First-principles data

When Li2SiO3 (Cmc21) is measured, the volume is 9.84 Å³/atom (diffraction).
Task: estimate the r2SCAN result for Li2SiO3 (C2/m).
Answer: atomic volume 7.5 Å3/atom

Task: estimate the r2SCANh result for BiO6Ra2Y (Fm-3m, #225).
Answer: atomic volume 16.2 Å3/atom

Task: estimate the r2SCAN result for N3RuSr3 (P6_3/m, #176).
Answer: atomic volume 19.8 Å3/atom

Q: What does PBE give for Cu4Ti (I4/m, #87)?
A: The atomic volume is 12.8 Å3/atom.

Q: What does HSE06+D3 give for CuHgISe (Pmma, #51)?
A: The atomic volume is 27.2 Å3/atom.

Task: estimate the r2SCAN result for Hf2Ni9Zr (P4/mmm, #123).
Answer: atomic volume 12.7 Å3/atom

Task: estimate the r2SCAN+rVV10 result for Bi2O5V (I4mm, #107).
Answer: atomic volume 13.8 Å3/atom

Q: What does r2SCAN+rVV10 give for Nb7SeZr2 (P4/mmm, #123)?
A: The atomic volume is 18.5 Å3/atom.

Q: What does r2SCAN give for AsRhS (Pca2_1, #29) (non-spin-polarized)?
A: The atomic volume is 16.3 Å3/atom.

Task: estimate the r2SCAN+D4 result for GeS2Br6F6 (P-3).
Answer: atomic volume 23.1 Å3/atom

Task: estimate the r2SCAN+U result for CrMo2O6V (R3, #146).
Answer: atomic volume 10.9 Å3/atom

Task: estimate the r2SCAN result for BLuS3 (R-3c, #167) (non-spin-polarized).
Answer: atomic volume 20.9 Å3/atom

Task: estimate the r2SCAN result for AuGe2PdY (I-4m2, #119).
Answer: atomic volume 18.9 Å3/atom

Q: What does r2SCAN give for YbPdZn (Pnma)?
A: The atomic volume is 19.2 Å3/atom.

Task: estimate the r2SCAN+rVV10 result for RaSrTe4 (I422, #97).
Answer: atomic volume 38.2 Å3/atom

Q: What does PBE give for CuLi2Mn3O8 (C2/m, #12)?
A: The atomic volume is 10.1 Å3/atom.